Calculated properties

monoclinic PrCOB (Ca4PrO(BO3)3) [Cm, No. 8] by RPBE → atomic volume 13.6 Å3/atom; vs measured: volume 13.05 Å³/atom (296 K, diffraction)